DFT results

Experiment gives ZnS (10-layer polytype, P63mc) a volume of 19.76 Å³/atom (diffraction). When 6H-zinc monosulfide is calculated with MACE-MPA-0 (machine-learned potential), the cell volume per atom is 20.2 Å³/atom.